First-principles data

1. Ba4PbSeI2 (P2/m): r2SCAN V/N 44 A^3/atom
2. Sr3PtAl2InSn2 (Amm2): r2SCAN V/N 26 A^3/atom
3. TiNb3C2P2 (P3m1): r²SCAN+rVV10+SOC DOS near E_F (about ±0.2 eV) 0.268 states/eV per atom
4. Ni1 Pt5 Rh4 (P3m1): PBEsol heat of formation 0.1 eV per atom
5. Ba1 Cd2 Rb2 Se4 (C2/m): B3LYP calculated E_gap 2.5 eV
6. CuBC4N4 (P-43m), +1% biaxial strain in the (110) plane: PBEsol V/N 16 A^3/atom
7. In1 Se6 Tl1 Zn3 (R3): PBEsol calculated E_gap 0.4 eV
8. As1 Hg1 Sb1 (P4/nmm): WC DOS near E_F (about ±0.2 eV) 0.374 states/eV per atom
9. Au1 La1 Si1 (P6_3mc): SevenNet-l3i5 (machine-learned potential) (remark: doubtful; without LO-TO splitting) highest optical phonon frequency at Γ 263 cm^-1
10. HgPbSe (P3m1): r2SCAN Debye temperature from elastic constants 103.5 K
11. Ge2 Mg1 (R-3m): PET-MAD-S 1.6 (machine-learned potential) elastic stiffness constant C44 27.25 GPa, polycrystalline Poisson's ratio ν (Hill average) 0.275, longitudinal sound speed in the polycrystalline material 4.701 km s⁻¹, polycrystalline transverse sound velocity 2.621 km s⁻¹, Debye temperature from elastic constants 317.9 K
12. Ni1 Pt1 Ru4 (Cm), Cm ordering, 50% unlike pairs: r2SCAN DOS near E_F (about ±0.4 eV) 1.142 states/eV per atom, configurational energy (Amm2 ordering taken as zero) 2.281 meV per atom
13. O4 Pb1 Sr2 (P2_1/c): mBJ calculated minimum direct band gap 3.106 eV [measured: O4 Pb1 Sr2 (Pbam): optical gap = 1.75 eV (roughly, at room temperature, by diffuse reflectance, on a powder)]
14. Cs1 I3 In1 (R-3): CHGNet 0.3.0 (machine-learned potential) V/N 51 A^3/atom
15. 1T-ZrTe2 (P-3m1), -1% uniaxial strain along [11-20]: r²SCAN+D3(BJ) a-axis length 3.979 Å, c 6.720 Å, ρ 6.282 g cm⁻³, average nearest-neighbor distance 2.897 Å, shortest Te–X distance (X in the first shell) 2.897 Å, maximum first-shell bond length around tellurium 2.904 Å [measured: unstrained ZrTe2 (P-3m1): density = 6.38 g/cm³; unstrained ZrTe2 (octahedral coordination, P-3m1): a = 3.95, c = 6.63 Å]
16. Cs2 F5 Mn1 (P4/mmm), +1.5% isotropic strain within the (001) plane: B1WC (remark: not the ground state) highest spin magnetic moment among all atomic sites 3.729 Bohr magnetons
17. As1 P1 Sn1 Zn1 (I2_12_12_1), uniaxial strain ε = +2.4% along [100]: evGW@r²SCAN calculated E_gap 1.1 eV
18. F8 Na2 U1 (I4/mmm): PBEsol+U+SOC calculated minimum direct band gap 2.995 eV
19. TiMoCN (R3m): LDA heat of formation -1.0 eV per atom
20. Al1 In3 P2 Sb2 (C2): PET-MAD-S 1.6+D3(BJ) (machine-learned potential) B_0 57 GPa
21. Al3 Co3 Ta1 W1 (Pmm2): PBEsol DOS near E_F (about ±0.2 eV) 0.838 states/eV per atom, spin polarization P close to the Fermi level -1.76 %, highest spin magnetic moment among all atomic sites 0.389 Bohr magnetons, magnetocrystalline anisotropy energy (MAE, easy axis positive) -0.015 meV per atom, uniaxial magnetocrystalline anisotropy constant K_u (positive for easy axis) -0.178 MJ/m³, atomic orbital magnetic moment (most magnetic element) 0.014 Bohr magnetons
22. Cu4 Fr3 Rb1 (Pmmm), (001)-plane biaxial strain: +1%, cell clamped out of plane: HSE06 calculated E_gap 0.0 eV
23. Mg1 Pb3 S4 (R-3m): r2SCAN a-axis length 4.069 Å, c 40.72 Å, ρ 6.605 g cm⁻³, average nearest-neighbor distance 2.864 Å
24. As1 Cu1 Fe1 O6 Sb1 (R3): PBEsol highest spin magnetic moment among all atomic sites 1.811 Bohr magnetons
25. Cu1 Te2 Zn1 (P3m1): HSE06 DOS near E_F (about ±0.2 eV) 0.376 states/eV per atom, Fermi-surface average of v_F 6.156 10⁵ m/s
26. Ag3 Mn1 (P4/mmm), under +3.6% shear between [110] and [001]: AM05 DOS near E_F (about ±0.4 eV) 0.584 states/eV per atom, highest spin magnetic moment among all atomic sites 4.184 Bohr magnetons
27. Al4 Cu3 Pt1 (P4/mmm): r2SCAN ρ 7.653 g cm⁻³, average nearest-neighbor distance 2.586 Å, a-axis length 3.089 Å, c 11.23 Å, average Pt-site bond length (8 nearest neighbors) 2.625 Å
28. HgCl2 (Cmc21), on the lattice of HgBr2: LDA (remark: doubtful) hole effective mass (harmonic mean over directions) 1.486 mₑ
29. HfTiN2H2 (P4mm): LDA V/N 10 A^3/atom
30. Cs2 F6 N1 Na1 (Fm-3m), P = 6 GPa: rev-vdW-DF2 V/N 14 A^3/atom
31. Nb1 S6 W2 (Cm): HSE06 calculated E_gap 0.0 eV
32. Be1 Ge1 Li1 Na1 Se4 (I-4), uniaxial strain ε = -0.5% along [001]: PET-MAD-S 1.6 (machine-learned potential) V/N 23 A^3/atom